Computed values

With r2SCAN+rVV10, we obtain for Ba2Rh2Sn (C2/c, no. 15) a shear modulus of 20 GPa and a Young's modulus of 55 GPa. Calculations on Cu2ZnGeTe4 (I-42m, no. 121) with r2SCAN+rVV10 yield a daylight transmittance at a film thickness of 10 nm of 51 %, a negative of the ratio of the real to the imaginary part of the permittivity at 633 nm of 0.00, a reflectance at 633 nm of 29 %, an absolute reflectance anisotropy between polarizations at 633 nm of 0 points, a mean imaginary relative permittivity ε″ due to interband transitions in the 800–2500 nm range of 7.8 and a spectrally averaged (700–1350 nm) volume-normalised absorption of a small nanosphere in water of 4.8 μm² per μm³. With r²SCAN, we obtain for AgMgGaTe3 (Cc, no. 9) a shear modulus of 15 GPa and a Young's modulus of 41 GPa. With r²SCAN, we obtain for lithium indium tungstate (C2/c, no. 15) a shear modulus of 52 GPa and a Young's modulus of 133 GPa. With r2SCAN, with independent particles, we obtain for Ag6ZnIn2 (Cmcm) a k (film, λ = 248 nm) of 1.79 and a refractive index n of the film at 248 nm of 0.88. With HSE, we obtain for HfSnO4 (Cmmm, no. 65) a calculated direct band gap of 4.17 eV. With Boltzmann transport at a constant relaxation time (r2SCAN's bands fitted to HSE06's, with spin-orbit coupling), we obtain for Na2ZnPtO4 (P2/c, no. 13) (temperature: 600, bands: hse06, doping: 19) a thermoelectric power from the band structure alone for 10¹⁹ holes/cm³ at 600 K of 555 μV K⁻¹, a transport effective mass at a hole density of 10¹⁹ cm⁻³ and 600 K of 6.82 m₀, a Fermi surface complexity factor at a hole concentration of 10¹⁹ cm⁻³ and 600 K of 0.4, a p-type power factor maximised over carrier concentration at 600 K for a 10 fs scattering time of 9.9 μW/(cm K²), a doping-optimized p-type power factor along the most favorable axis at 600 K for a 10 fs scattering time of 15.6 μW/(cm K²) and a thermoelectric power factor (PF) anisotropy ratio, best/worst axis, with hole doping optimised for the best axis (T = 600 K) of 3.0. Calculations on Ni3InGe2 (P6/mmm, no. 191) (compare: mixture) with RPBE against the same mixture relaxed again yield a RPBE formation energy with respect to the mixture of competing phases of -16 meV per atom. Calculations on nickel orthotitanate (Fd-3m, no. 227) with r²SCAN yield a V/N of 10.3 Å^3/atom. Calculations on ScNiB4 (Pbam, no. 55) with r²SCAN yield a net spin moment of 0.00 μB/atom. With r2SCAN, from the Fermi surface, we obtain for LiCu6 (R-3, no. 148) an average plasma frequency of 7.50 eV. With r2SCAN+rVV10, we obtain for Mn2Al (I4/mmm, no. 139) a V/N of 13.3 Å^3/atom. In the lab, Sr5Nb5O17 (Pnnm) shows a volume of 13.62 Å³/atom (295 K, diffraction). Calculations on Sr5Nb5O17 (Pnnm, no. 58) with r²SCAN yield a V/N of 13.7 Å^3/atom. Calculations on Sr4Al6O12Te sodalite with r²SCAN yield a net spin moment of 0.00 μB/atom. With r2SCAN+rVV10, we obtain for the (01-12) surface of HoAu3Ga7 (R-3c) a surface energy σ of 1.29 J/m2. With r2SCAN, for the best-conducting or the mean polarisation, we obtain for YFe5Ga7 (Imm2, no. 44) (remark: above a zero of ε1 at 0.93 eV that is too damped to count) a lowest plasmon energy for the most conductive or the average polarisation of 15.20 eV. Calculations on lithium carbide (Immm, no. 71) with HSE yield a calculated bandgap energy of 4.76 eV. With r2SCAN+rVV10, we obtain for the (20-25) face of Na3NdBr6 (R-3, no. 148) (remark: perhaps lowered by a distortion) a surface energy σ of 0.29 J/m2. With GGA-PBEsol, we obtain for SrY2O2 (I4/mmm) a formation energy of -2.36 eV atom⁻¹. Calculations on Na3InF6 (P21/c) with r²SCAN yield a net spin moment of 0.00 μB/atom. Calculations on Sc2Ti3Ge4 (P21/c, no. 14) with r²SCAN yield a formation energy of -0.86 eV atom⁻¹. With an independent-particle absorption spectrum (r2SCAN, shifted to HSE06's gap), we obtain for ordered ZnSe0.2S0.8 (I-4, no. 82) a calculated optical absorption edge minus bandgap of 0.03 eV, a Δn(589 nm) of 0.001 and a real part of the complex refractive index at 589 nm of 2.42. Calculations on MgSi2 (P4332, no. 212) with r²SCAN yield a V/N of 19.3 Å^3/atom. Calculations on the (100) face of C15 ZrFe2 (Fd-3m, no. 227) with r²SCAN yield a workfunction of 3.69 eV.